[DFT (r2SCAN)] GaInCuAgTe4 [I-4]: cell volume per atom = 30 Å3/atom
[DFT (r2SCAN)] Co3Ti5 [P4/mmm]: cell volume per atom = 14 Å3/atom
[DFT (r2SCAN)] gamma-AlBaF5: cell volume per atom = 13 Å3/atom [measured: volume = 13.47 Å³/atom (diffraction)]
[hybrid DFT (HSE06)] Ca5Ge2N6 [C2/c]: cell volume per atom = 15 Å3/atom
[DFT (r2SCAN)] In5Rh2 [C2/m]: cell volume per atom = 20 Å3/atom
[DFT (r2SCAN)] Sn3Co2La9 [P-3m1]: cell volume per atom = 31 Å3/atom
[DFT (r2SCAN)] Au4Ag4Ba3 [Immm]: cell volume per atom = 26 Å3/atom
[r2SCAN+rVV10] AuLaGe [P63mc]: cell volume per atom = 24 Å3/atom [measured: volume = 23.45 Å³/atom (diffraction)]
[DFT (r2SCAN)] Ca2PF [R-3m]: cell volume per atom = 21 Å3/atom
[DFT (r2SCAN)] CrFeTeO6 [P42nm]: cell volume per atom = 11 Å3/atom
[DFT (r2SCAN)] Th3Tl5 [Cmcm]: cell volume per atom = 28 Å3/atom
[DFT (r2SCAN)] Y12Co5Hg [Immm]: cell volume per atom = 25 Å3/atom
[DFT (r2SCAN)] PdLaGe [P63/mmc]: cell volume per atom = 23 Å3/atom
[DFT (r2SCAN)] Ti2Sc2O7 [C2/m]: cell volume per atom = 13 Å3/atom
[DFT (PBEsol)] PdNiSi [P-62m]: cell volume per atom = 12 Å3/atom
[DFT (r2SCAN)] liberite (BeLi2SiO4): cell volume per atom = 9 Å3/atom [measured: volume = 8.88 Å³/atom (diffraction)]
[hybrid DFT (HSE06)] ordered Bi2InTa0.25Nb0.75O7 [P2/m]: cell volume per atom = 14 Å3/atom
[DFT (r2SCAN)] Th5C4F [C2/m]: cell volume per atom = 19 Å3/atom
[DFT (r2SCAN)] CrInBa3O6 [R-3c]: cell volume per atom = 16 Å3/atom
[HSEsol] Na2UTiO6 [P21/c]: cell volume per atom = 12 Å3/atom
[DFT (r2SCAN)] NiLa4Si5O18 [Pm]: cell volume per atom = 14 Å3/atom
[DFT (r2SCAN)] Au5Sr [P6/mmm]: cell volume per atom = 21 Å3/atom [measured: volume = 21.10 Å³/atom (diffraction)]
[DFT (r2SCAN)] Ga2BaO4 [P63]: cell volume per atom = 16 Å3/atom
[r2SCAN+rVV10] BaSiP2 [I-42d]: cell volume per atom = 24 Å3/atom